r2SCAN run on hexagonal LuThTaO₆ (P-6) finished: volume = 10.9 Å³/atom
r2SCAN run on orthorhombic ZrIr (Cmcm) finished: volume = 18.2 Å³/atom; vs expt.: ZrIr (Pm-3m): volume 18.26 Å³/atom (diffraction)